crystal & space group & case & functional & result & experimental value \\
\hline
tetragonal K$_2$YbH$_2$F$_2$ & I4/mmm, tetragonal & - & r2SCAN+rVV10 & volume per atom 19.5 A^3/atom & - \\
F6Rb2Th & P-62m & wavelength: 1064 & crystal optics for second-harmonic generation (r2SCAN's bands, shifted to HSE06's gap) & walk-off angle along the optimal phase-matching direction at 1064 nm 0.9 degrees; birefringence Δn at 1064 nm 0.028; shortest phase-matching SHG output wavelength 277 nm & - \\
β-VO(PO4) & Pnma & - & r²SCAN & volume per atom 11.7 A^3/atom & volume = 11.87 Å³/atom (diffraction) \\
tetragonal LiGe & P4/mmm, tetragonal & compare: structure & DFT-LDA & volume in the local-density approximation 14.67 A^3/atom; E$_{form}$ calculated within the LDA -0.334 eV atom⁻¹ & LiGe (I41/a): volume = 17.23 Å³/atom (293 K, diffraction) \\
monoclinic NaVMoO$_6$ & Pc, monoclinic & - & r²SCAN & volume per atom 12.2 A^3/atom & - \\
monoclinic KTaW$_2$O$_9$ & C2, monoclinic & - & r²SCAN & ΔH$_f$ -2.57 eV atom⁻¹ & - \\
tetragonal Zr$_2$ReIn & P4/mmm, tetragonal & - & GGA-PBEsol & electrical resistivity anisotropy ratio (max/min) 1.14; smallest principal value of the phonon-limited resistivity tensor at room temperature 28.26 μΩ-cm; square-wire resistivity ρ (w = 8 nm, T = 300 K) 55.6 μΩ-cm; electron mean free time in the Drude model at room temperature 22.0 fs; ħω_p (PBEsol) 2.75 eV; phonon-limited electrical resistivity at 77 K from the Ziman formula 4.77 μΩ-cm & - \\
cubic Er$_3$TlB & Pm$\bar{3}$m, cubic & - & r²SCAN & volume per atom 24.4 A^3/atom & - \\
trigonal CaCd$_2$P$_2$ & P$\bar{3}$m1, trigonal & - & HSE & theoretical minimum direct energy gap 1.60 eV & band gap = 1.58 eV (powder, photoluminescence) \\
MoSe2S2 & R-3 & - & r²SCAN & net magnetization 0.00 μ_B/atom & - \\
Tl2MgSi3Se8 & C2/c & - & r2SCAN+rVV10 & ΔH$_f$ -0.66 eV atom⁻¹ & - \\
orthorhombic CaLa$_5$Al$_2$ & Amm2, orthorhombic & - & r²SCAN & density 5.27 g/cc; E$_{coh}$ per atom 3.83 eV atom⁻¹; total DOS at the Fermi energy 1.078 per eV per atom & - \\